Simulation summary

DFT-PBEsol predicts that rhombohedral Pb6CdSTe6 (R3m, no. 160) (under biaxial strain of -0.5% in the (0001) plane) has a volume per atom of 31.1 A^3/atom.
DFT-PBEsol predicts that monoclinic Y6AsP4Bi (C2/m, no. 12) has a volume per atom of 23.6 A^3/atom.
PET-OMat-S (machine-learned potential) gives orthorhombic Pd2AgAuZn (Cmcm, no. 63) a volume per atom of 16.0 A^3/atom.
MACE-MPA-0 (machine-learned potential) predicts that fluorite-type PtAl2 (Fm-3m) (+2% uniaxial strain along [111]) has a volume per atom of 17.5 A^3/atom. In the lab, unstrained PtAl2 (Fm-3m) shows a volume of 17.20 Å³/atom (diffraction).